DFT results

CdZnSeTe [P3m1], -1.5% biaxial strain in the (10-10) plane; PET-OMat-S (machine-learned potential); atomic volume: 29.2 Å³ per atom
Pb2SSe [#166]; PET-OMAD-S (machine-learned potential); atomic volume: 27.1 Å³ per atom
C2Si3 [#44]; LDA; atomic volume: 11.5 Å³ per atom
Al3NSb2 [#156]; r2SCAN; atomic volume: 22.7 Å³ per atom
orthorhombic perovskite TiBaO3, under biaxial strain of -1.6% in the (001) plane; PBE; atomic volume: 13.2 Å³ per atom [experimental value: unstrained TiBaO3 (Amm2): volume = 12.85 Å³/atom (diffraction)]
Cd2SeTe [R-3m], +2.4% biaxial strain in the (0001) plane; PBEsol; atomic volume: 25.2 Å³ per atom
Pb2MgS2Se [#44], under biaxial strain of +1% in the (100) plane; PBE; atomic volume: 25.5 Å³ per atom
CaF2-type CoSi2; PET-OMat-S (machine-learned potential); atomic volume: 12.8 Å³ per atom [experimental value: volume = 12.87 Å³/atom (diffraction)]
HgMg3O4 [#10]; r2SCAN; atomic volume: 10.8 Å³ per atom
InBAs2 [#115], under biaxial strain of +4.5% in the (001) plane; r2SCAN; atomic volume: 21.5 Å³ per atom
CoMo2WB3 [#63]; PBE; atomic volume: 10.3 Å³ per atom
CuHgSTe [#156]; PBE+D4; atomic volume: 24.9 Å³ per atom